[MACE-MPA-0 (machine-learned potential)] L10 FeNi [P4/mmm]: cell volume per atom = 11.4 Å³/atom [observed: volume = 11.49 Å³/atom (diffraction)]
[PBE] Li2Zn2PAs [R3m], neutral V_Li defect (10-fold site), biaxially strained by +1.2% in the (0001) plane ({111} in cubic notation), cell of 24 atoms (remark: doubtful): total spin moment per cell = 0.263 μ_B, largest single-site spin moment (m_max) = 0.019 μ_B
[r2SCAN+rVV10] Nb2O5 [Pbam], neutral F_i defect, supercell of 28 atoms: total spin moment per cell = 1 μ_B, largest single-site spin moment (m_max) = 0.733 μ_B
[PBEsol] PtCuAl4 [I422]: cell volume per atom = 15.3 Å³/atom
[LDA] TiNiSi-type MnCoSi(010), 3.6 Å thin film: calculated bandgap = 0.00 eV
[PBE] CuAl2-type Ta2Ni(101), 5.8 Å thin film: specific surface energy = 2.74 J/m^2
[PET-OMat-S (machine-learned potential)] dhcp Al, B_Al defect (site 2 of 2), 1 of 36 replaced: energy of substitution = 1.77 eV
[WC] Ge4Te3Se, 2D form (remark: doubtful: it includes the strain energy of another functional's geometry): mixing enthalpy ΔH_mix with respect to GeSe and GeTe in the same 2D structure = 8.261 meV/atom
[LDA] SnBiSbTe4 [R3m]: wavenumber of the lowest-lying optical phonon at the Brillouin zone centre (negative if imaginary) = 35.49 cm^-1
[PBEsol] In3AlGaP3As2 [Cm]: formation enthalpy = -0.29 eV atom⁻¹
[PBE] GaAl2N3 [Immm], neutral N vacancy (site 2 of 2), 30-atom cell, from the pure elements: defect formation enthalpy ΔHf = 4.18 eV
[PBE] Y2InAlO6 [R3] (remark: doubtful: it includes the strain energy of another functional's geometry): mixing enthalpy with respect to R3 Y3AlO6 and R3 In3AlO6 = -16.69 meV/atom
[PBE] MgSiO3 [R32], neutral O vacancy (next to 2 Mg and 2 Si), 40-atom cell: average outward displacement of the defect's nearest neighbors = -0.092 Å, maximum displacement of a host atom from its unrelaxed position = 0.175 Å
[PBE+D3(BJ)] GeSiO4(010) [Cmmm], 6.1 Å thin film: valence band maximum below the vacuum level = 7.94 eV
[r2SCAN+D3(BJ)-ATM] MgZn2O3(11-20) [P3m1], 9.8 Å thin film: specific surface energy = 1.41 J/m^2
[PBEsol] Fe2CoNi(110) [Pmmm], 6.2 Å thin film: electronic DOS in a window of about ±0.2 eV centered on the Fermi energy = 0.940 states/eV per atom, spin polarization near EF = -69.28 %, largest single-site spin moment (m_max) = 2.878 μ_B
[optB88-vdW] TiMoSe4 [P-6m2], Nb_Ti defect, 25% Nb-doped: electronic DOS in a window of about ±0.4 eV centered on the Fermi energy = 0.374 states/eV per atom
[PBE] Ga5PAs4(11-20) [R3m], 4.0 Å thin film: mean NN distance = 2.395 Å, film thickness measured between the outermost atomic centers = 2.575 Å, shortest interatomic distance = 2.311 Å
[PBEsol] In2Al3As5 [Imm2]: cell volume per atom = 24.9 Å³/atom
[r2SCAN] TiRuO4 [Cmmm], In_Ti defect, 1 of 4 replaced: electronic DOS in a window of about ±0.4 eV centered on the Fermi energy = 0.249 states/eV per atom, spin polarization near EF = -79.93 %, total spin moment per cell = 8.996 μ_B, largest single-site spin moment (m_max) = 1.251 μ_B
[PBE] rock salt HfN [Fm-3m], C_N defect, 1 of 27 replaced (remark: doubtful): energy of substitution = 1.09 eV
[r2SCAN] Pd3Pt2NiSi2Ge [Pm]: formation enthalpy = -0.62 eV atom⁻¹
[rev-vdW-DF2] Mo2SeTe3 [Pmn2_1], 2D form, 2-layer (remark: doubtful): valence band maximum below the vacuum level = 4.78 eV
[PBEsol] InGaAl4P4As2 [C2]: empirical Vickers hardness estimate = 6.250 GPa, longitudinal sound speed in the polycrystalline material = 6.106 km/s, isotropic aggregate VS = 3.403 km/s, Debye temperature from elastic constants = 403.1 K
[optB88-vdW] Ti2ZrS6 [P-3m1], neutral Zr_Ti defect, 36-site supercell, all Δμ = 0 relative to the elemental phases (remark: doubtful: it includes the strain energy of another functional's geometry): defect formation enthalpy ΔHf = -0.70 eV
[r2SCAN] Nb [Im-3m]: electronic DOS in a window of about ±0.4 eV centered on the Fermi energy = 1.345 states/eV per atom
[LDA] In2Ga2AlP5 [R3m], (11-20) surface, 7.9 Å film: electron affinity = 4.26 eV
[PBEsol+D3(BJ)] In3GaSe3S [Pm], 2D form, 1 monolayer (remark: doubtful: it includes the strain energy of another functional's geometry): formation enthalpy = -0.38 eV atom⁻¹
[PBE+D3] rutile GeO2 [P42/mnm], (100) surface, 11.1 Å film (remark: doubtful: it includes the strain energy of another functional's geometry): specific surface energy = 1.09 J/m^2
[PBEsol] Sc2O2S [I4/mmm]: unit cell dimension a = 3.533 Å, c-axis lattice parameter = 11.02 Å, mass density = 3.719 g/cm^3, mean NN distance = 2.246 Å, mean bond length at the Sc site for 4-fold coordination = 2.049 Å
[rev-vdW-DF2] WSeTe [P6_3mc], 2D form, 2-layer (remark: doubtful): me* = 0.54 m_0
[PBEsol] HfTi3(0001) [P6_3/mmc], 4.7 Å thin film: electronic DOS in a window of about ±0.2 eV centered on the Fermi energy = 1.563 states/eV per atom